Compound  Symmetry  Case  Method  Result  experiment
Cu2BSe3  Cmc21  -  DFT-r2SCAN  calculated band gap 0.00 eV  -
PtF4  P212121  -  r²SCAN shifted to the HSE06 gap  refractive index at long wavelengths 1.91; electronic permittivity 3.67; refractive index at 589 nm 1.98; birefringence at long wavelengths 0.073; birefringence at 589 nm 0.090; Abbe number 15  -
InV$_6$Se$_8$  P$\bar{1}$, No. 2  -  DFT-r2SCAN  electrons per atom (filled shells, In 5s) 1.8; band centre from the valence band top (filled shells, In 5s) -4.10 eV; electrons per atom (filled shells, In 5p) 1.0; electrons per atom (filled shells, V 3d) 3.8; band centre from the valence band top (filled shells, V 3d) -1.70 eV; electrons per atom (filled shells, Se 4p) 4.7  -
Ag$_3$Zn$_3$In  P6$_3$/m, No. 176  -  DFT-r2SCAN  field gradient Vzz (Ag) -1.68 ×10²¹ V/m²; field gradient's asymmetry (Ag) 0.44; field gradient Vzz (Zn) -1.50 ×10²¹ V/m²; field gradient's asymmetry (Zn) 0.00; quadrupole coupling size (Zn) 4.41 MHz; highest NQR line (Zn) 1.32 MHz  -
Cs2Sr3I8  C2/m  -  r²SCAN+rVV10  hole mass (along b) 4.5 m_e; hole mass (along c) 10 m_e  -
Nb$_3$Rh$_3$Ir$_2$  Pmmm, No. 47  -  DFT-r2SCAN  electrons per atom (filled shells, Nb 4d) 4.1; band centre from the Fermi level (filled shells, Nb 4d) -2.94 eV; electrons per atom (filled shells, Rh 4d) 8.2; band centre from the Fermi level (filled shells, Rh 4d) -3.10 eV; electrons per atom (filled shells, Ir 5d) 7.9; band centre from the Fermi level (filled shells, Ir 5d) -3.30 eV  -
BaIrPtGa$_2$  P4/nmm, No. 129  -  DFT-r2SCAN  energy of formation -0.73 eV/atom  -
LaBO$_3$  Ama2, No. 40  -  DFT-r2SCAN  field gradient Vzz (La) -21.0 ×10²¹ V/m²; field gradient's asymmetry (La) 0.53; quadrupole coupling size (La) 104 MHz; highest NQR line (La) 21.7 MHz; field gradient Vzz (B) 2.67 ×10²¹ V/m²; field gradient's asymmetry (B) 0.01  -
NbCo$_4$Al$_5$  P4/mmm, No. 123  -  DFT-r2SCAN  field gradient Vzz (Nb) 5.63 ×10²¹ V/m²; field gradient's asymmetry (Nb) 0.03; quadrupole coupling size (Nb) 43.6 MHz; highest NQR line (Nb) 7.27 MHz  -
PdCu$_4$Al$_2$  I4/mmm, No. 139  -  DFT-r2SCAN  interband ε2 (3 eV) 7.7; interband ε2 (5 eV) 6.0  -
Ti2IrIn  P4/mmm  193Ir Mössbauer spectrum  DFT-r2SCAN  isomer shift against Ir metal (Ir) 1.40 mm/s  -
Ca7CuPt2O12  C2  -  DFT-r2SCAN  field gradient Vzz (Cu) -7.00 ×10²¹ V/m²; field gradient's asymmetry (Cu) 0.29; quadrupole coupling size (Cu) 37.2 MHz; highest NQR line (Cu) 18.9 MHz  -
YRhIrSi$_2$  I$\bar{4}$m2, No. 119  -  DFT-r2SCAN  states at the Fermi level 0.39 per eV per atom  -
Mn$_2$VGe  Fm$\bar{3}$m, No. 225  -  DFT-r2SCAN  unscreened plasma energy of free electrons 2.78 eV; lowest plasmon 17.75 eV; sunlight absorbed by an opaque piece 48 %; daylight through a 10 nm film 19 %; mean interband ε2 from 800 to 2500 nm 18  -
Cs$_4$Y$_2$O$_4$(O$_2$)  C2/m, No. 12  -  DFT-r2SCAN  energy of formation -2.23 eV/atom  -
ScNi  Cmcm, No. 63  -  DFT-r2SCAN  width of hyperbolic range 0.00 eV; mean interband ε2 from 800 to 2500 nm 32  -
Tl2CoMnCl6  P-1, no. 2  -  r²SCAN+U  mean electron mass 17.00 m_e  -
ScPd$_2$Al$_4$  Pnma, No. 62  -  DFT-r2SCAN  resistivity times mean free path along worst axis 47.4 ×10⁻¹⁶ Ω m²  -
Cs$_2$Ag$_2$ZrS$_4$  P4$_2$/mcm, No. 132  -  r²SCAN+rVV10  electron density of states mass 0.79 m_e; effective density of conduction states at 300 K 1.8e+19 per cm³; distance to the next conduction band 0.02 eV; hole mass 0.84 m_e; hole density of states mass 0.98 m_e; effective density of valence states at 300 K 2.4e+19 per cm³  -
KBr$_7$  Cmcm, No. 63  -  DFT-HSE06  calculated least direct gap 2.17 eV; calculated band gap with spin-orbit coupling 2.11 eV  -
Cr$_3$CAs  Cmcm, No. 63  -  DFT-r2SCAN  mean Bader basin volume (Cr) 10.5 Å³; mean Bader basin volume (C) 11.1 Å³; mean Bader basin volume (As) 20.4 Å³  -
CaLa2CBi  P4/mmm  -  r²SCAN+rVV10  states at the Fermi level per eV per atom of its element (Ca 3d) 0.32; states at the Fermi level per eV per atom of its element (La 5d) 0.73; states at the Fermi level per eV per atom of its element (La 4f) 0.092; states at the Fermi level per eV per atom of its element (C 2p) 0.19; states at the Fermi level per eV per atom of its element (Bi 6s) 0.013; states at the Fermi level per eV per atom of its element (Bi 6p) 0.052  -
CsTiO(AsO4)  Pna21  -  r²SCAN shifted to the HSE06 gap  refractive index at long wavelengths 1.89; electronic permittivity 3.56; refractive index at 589 nm 1.93; birefringence at long wavelengths 0.054; birefringence at 589 nm 0.064; Abbe number 27  refractive index 1.915 (single crystal, at 1320 nm, greatest principal value, 298 K), size of the birefringence 0.07 (at 1064 nm)
Ca$_2$Y$_3$Pt$_2$  C2/m, No. 12  -  DFT-r2SCAN  bulk modulus 47 GPa  -